Calculated properties

With PET-OMAD-S (machine-learned potential), we obtain for Mg₃AlB₈ [P6/mmm] a cell volume per atom of 9 Å3/atom.
Calculations on BaAg₂SnS₂Se₂ [C2] (biaxially strained by -1% in the (001) plane) with PET-OMat-S+D3(BJ) (machine-learned potential) yield a cell volume per atom of 26 Å3/atom.
Calculations on AuGeAs₂ [C2/m] (biaxially strained by +1% in the (100) plane) with DFT (r2SCAN) yield a cell volume per atom of 21 Å3/atom.
With r2SCAN+rVV10, we obtain for SrCaZrPbO₆ [R3] a cell volume per atom of 14 Å3/atom.
Calculations on Li3Lu3Zn2Ag [P-62m] with DFT-PBEsol yield a cell volume per atom of 20 Å3/atom.
With DFT (r2SCAN), we obtain for TiV₃ [P4/mmm] a cell volume per atom of 14 Å3/atom.
Calculations on B19 MoIr (-3% [001] uniaxial strain) with DFT-PBEsol yield a cell volume per atom of 14 Å3/atom. Experiment gives unstrained MoIr (Pmma) a volume of 14.64 Å³/atom (diffraction).
With MACE-MPA-0 (machine-learned potential), we obtain for Hf₄CoSi [I422] a cell volume per atom of 18 Å3/atom.